DFT results

## Al2PAs in R-3m
DFT-LDA results
calculated lowest direct bandgap: 0.582 eV

## barium strontium titanium oxide (BaSr<sub>2</sub>Ti<sub>3</sub>O<sub>9</sub>) in P4/mmm
HSE results
calculated lowest direct bandgap: 3.547 eV

## YGa<sub>3</sub>B<sub>4</sub>O<sub>12</sub> in R32, at 16 gigapascals
GGA-PBEsol results
calculated lowest direct bandgap: 5.306 eV

## LiCa2AgCl6 in R3, +1% biaxial strain in the (0001) plane
r²SCANh results
calculated lowest direct bandgap: 5.093 eV

## GeH3Cl in Cmc21
revTPSS results
calculated lowest direct bandgap: 5.322 eV

## MgSiO3 post-perovskite in Cmcm, at 4.5 GPa
HSE results
calculated lowest direct bandgap: 7.362 eV
median energy of optical transitions: 15.99 eV
measured: MgSiO3 (enstatite, Pbca) at ambient pressure: band gap = 8.8 eV (300 K, normal-incidence specular reflectance)

## thallium indium fluoride (TlInF<sub>2</sub>) in Amm2
HSE results
calculated lowest direct bandgap: 2.311 eV

## PdPtSi<sub>2</sub>S<sub>6</sub> in Cm
rev-vdW-DF2 results
calculated lowest direct bandgap: 1.380 eV

## tin titanium bromide (SnTiBr<sub>6</sub>) in C2/m, with the lattice vectors of SnZrBr<sub>6</sub>
r²SCAN+D3(BJ) results
calculated lowest direct bandgap: 1.006 eV

## N in P6<sub>3</sub>/mmc, -1% equibiaxial strain in (0001)
DD-r²SCANH results
calculated lowest direct bandgap: 14.52 eV
measured: N2 (Pa-3): optical gap = 8.5 eV (film, 6 K, VUV absorption)

## Sc<sub>2</sub>S<sub>2</sub>Te in I4/mmm
HSE results
calculated lowest direct bandgap: 1.415 eV

## low cristobalite (SiO<sub>2</sub>)
HSE06@PBE results
calculated lowest direct bandgap: 7.407 eV
measured: SiO2 (P42/mnm): optical gap = 8.75 eV (single crystal, 290 K, optical absorption threshold)